compound, symmetry, theory, volume [Å³ per atom], experiment
LaZn2Ga2, I4/mmm, r2SCAN meta-GGA, 19.5, -
CsLiOsCl6, P312, r²SCAN+rVV10, 29.7, -
BaAgAl6, P4/mmm, r2SCAN meta-GGA, 21.5, -
MnIn2AlSe6, C2/c, r²SCAN+rVV10, 24.3, -
La5PtTe4, I4/mmm, r²SCAN+rVV10, 32.6, -
TlY(CO3)2, C2/c, r2SCAN meta-GGA, 13.5, -
C16H32CuN14O6, P-1, r²SCAN+rVV10, 8.7, -
MnP3O9 (manganese tris(metaphosphate)), P212121, r²SCAN+U, 11.8, MnP3O9 (Pccn): volume 12.66 Å³/atom (diffraction)
La2Fe3Ge5, C2/m, r2SCAN meta-GGA, 18.3, -
Rb2Cr2US6, C2/m, r²SCAN+rVV10, 24.7, -
C22H32N2O11, P1, r²SCAN+rVV10, 8.6, -
CaPd3Ge2, P6/mmm, r2SCAN meta-GGA, 18.1, -
Ca3NiPd2Pt6, R-3m, r2SCAN meta-GGA, 17.9, -
La4MgPd, F-43m, r2SCAN meta-GGA, 32.0, -
HfPdCuZn, F-43m, r2SCAN meta-GGA, 15.3, -
Sr2MgO2Cl2, I4/mmm, r2SCAN meta-GGA, 18.0, -
CuGa2(SeO3)4, P21/c, r²SCAN+rVV10, 13.5, -
Sc5Ga2As, Amm2, r2SCAN meta-GGA, 20.4, -
Nb4NiGe, P4/mcc, r2SCAN meta-GGA, 16.3, -
Rb2UNp2S6, C2/m, r²SCAN+rVV10, 30.7, -
Rb4AcNp3O12, C2/m, r²SCAN+U, 17.1, -
BaSb2Se4, Cmcm, r²SCAN+rVV10, 29.0, BaSb2Se4 (P21/c): volume 29.31 Å³/atom (diffraction)
Cd2P2O7·2H2O, P-1, r2SCAN meta-GGA, 10.6, -
Li2BaSiSe4, I-42m, r²SCAN+rVV10, 24.8, -
Sc6AlSi2, Immm, r2SCAN meta-GGA, 20.8, -
SrCu(TeO3)2, C2/c, r2SCAN meta-GGA, 16.6, SrCu(TeO3)2 (P4132): volume 16.17 Å³/atom (diffraction)
Sc3PtC, Pm-3m, r2SCAN meta-GGA, 17.4, -
CuSn(NH3)2(OH)6, P-1, r²SCAN+U+rVV10, 7.5, volume 7.88 Å³/atom (diffraction)
HfO2 (hafnium(IV) oxide), Pbca, r2SCAN meta-GGA, 11.6, volume 11.04 Å³/atom (diffraction)
LiAlP2Se6, C2, r²SCAN+rVV10, 23.1, -
Ru2SbTe3, Pm, r2SCAN meta-GGA, 22.9, -
Fr3Cu2Cl8, C2/m, r²SCAN+rVV10, 31.5, -